Computed values

Compound  Symmetry  Case  experiment  Theory  Remark  Result
α-OPb  -  +2% uniaxial strain along [100]  unstrained OPb (P4/nmm): volume 19.84 Å³/atom (diffraction)  r2SCAN+rVV10  -  cell volume per atom 19.8 Å³ per atom
LaNa3S3 (lanthanum sodium sulfide)  R-3  -  -  DFT (r2SCAN)  -  cell volume per atom 25.6 Å³ per atom
LaFe2Ga intermetallic  P63/mmc  -  -  PET-OMat-S (machine-learned potential)  -  second-order elastic constant C44 19.41 GPa; Poisson's ratio from the Hill-averaged bulk and shear moduli 0.318; aggregate compressional wave velocity VP 4.364 km s⁻¹; speed of sound (shear waves, polycrystal) 2.255 km s⁻¹; θD from the mean sound velocity 280.1 K
SrZnO2 (strontium zinc oxide)  P4/mmm  -  -  optB88-vdW  -  heat of formation -2.31 eV per atom
Ba2CaTaO6  C2/m  -  -  OFR2  doubtful: it includes the strain energy of another functional's geometry  heat of formation -2.92 eV per atom
VTiTaB3 (vanadium titanium tantalum boride)  Imm2  -  -  PET-OMat-S (machine-learned potential)  -  polycrystalline shear modulus in the Voigt-Reuss-Hill approximation 107.1 GPa; aggregate Young's modulus Y (VRH) 276.5 GPa; Poisson's ratio from the Hill-averaged bulk and shear moduli 0.291; aggregate compressional wave velocity VP 6.854 km s⁻¹; speed of sound (shear waves, polycrystal) 3.724 km s⁻¹; θD from the mean sound velocity 553.1 K
CrGaB2O6  R-3  -  -  PET-OMat-S (machine-learned potential)  -  bulk modulus 179 GPa
Pb6CdS7  I4/mmm  -1% biaxial strain in the (001) plane  -  AM05  -  calculated lowest direct bandgap 0.735 eV